DFT results

r²SCAN run on Pb5CdSe3Te3 (Pmm2), substitutional antimony impurity at the lead site (Sb(Pb)) (site 3 of 5), site fraction 1/10 finished: a-axis lattice constant = 4.376 angstrom, b = 6.284 angstrom, c lattice constant = 13.49 angstrom, mean distance between the dopant and its 6 nearest neighbours = 3.059 angstrom, volume change per atom = -1.160 %
HSE run on anti-bixbyite Mg3N2 finished: a-axis lattice constant = 9.919 angstrom [experiment: a = 9.968 Å (cubic)]
r²SCAN run on B2NP (R3m) finished: a-axis lattice constant = 2.915 angstrom, c lattice constant = 28.54 angstrom
r²SCAN run on WMo2Ge4Si2 (Fmm2) finished: a-axis lattice constant = 4.648 angstrom, b = 8.062 angstrom, c lattice constant = 13.93 angstrom
r²SCAN run on MnCoAl2 (Fm-3m) finished: a-axis lattice constant = 5.891 angstrom
r²SCAN run on TaNb3VN5 (P3m1) finished: a-axis lattice constant = 2.915 angstrom, c lattice constant = 14.15 angstrom
GGA-PBEsol run on NaLiTe (Pnma) finished: a-axis lattice constant = 7.632 angstrom, b = 4.557 angstrom, c lattice constant = 8.282 angstrom [experiment: a = 7.74, b = 4.624, c = 8.406 Å (diffraction, on the paper's own axes)]
r²SCAN run on Ga9NAs8 (P31m) finished: a-axis lattice constant = 6.781 angstrom, c lattice constant = 9.588 angstrom
r²SCAN run on Cs2OsO2F4 (C2/m) finished: a-axis lattice constant = 10.67 angstrom, b = 6.365 angstrom, c lattice constant = 4.986 angstrom
r²SCAN run on Ti4AuIn3 (P4/mmm) finished: a-axis lattice constant = 2.979 angstrom, c lattice constant = 16.58 angstrom, ρ = 8.274 g cm⁻³, mean nearest-neighbor separation = 2.923 angstrom, min. internuclear distance = 2.830 angstrom
HSE run on BaP3 (C2/m) finished: a-axis lattice constant = 11.71 angstrom, b = 7.678 angstrom, c lattice constant = 4.752 angstrom, ρ = 3.873 g cm⁻³, mean nearest-neighbor separation = 2.436 angstrom, cell angle beta (conventional cell) = 112.5 degrees
r²SCAN run on Sc3GeTe2 (Fddd) finished: a-axis lattice constant = 8.199 angstrom, b = 11.56 angstrom, c lattice constant = 24.38 angstrom, ρ = 5.321 g cm⁻³, mean nearest-neighbor separation = 2.779 angstrom, min. internuclear distance = 2.707 angstrom
r²SCAN run on Cu2MnSiSe4 (I-42m) finished: a-axis lattice constant = 5.641 angstrom, c lattice constant = 10.88 angstrom
r²SCAN run on Cu2AlBS4 (I-4), Sn substituting for Al, 1 in 4 finished: a-axis lattice constant = 5.148 angstrom, c lattice constant = 10.04 angstrom, mean distance between the dopant and its 4 nearest neighbours = 2.547 angstrom, volume change per atom = 2.967 %
r²SCAN run on Au5Ag (P4/mmm), substitutional magnesium impurity at the silver site (Mg(Ag)), site fraction 1/4 finished: a-axis lattice constant = 2.938 angstrom, c lattice constant = 12.14 angstrom, mean distance between the dopant and its 12 nearest neighbours = 2.890 angstrom, volume change per atom = -0.149 %
HSE run on RbTlS (R3m), substitutional sodium impurity at the rubidium site (Na(Rb)), site fraction 1/12 finished: a-axis lattice constant = 4.362 angstrom, c lattice constant = 19.15 angstrom, mean distance between the dopant and its 3 nearest neighbours = 2.701 angstrom, volume change per atom = -0.223 %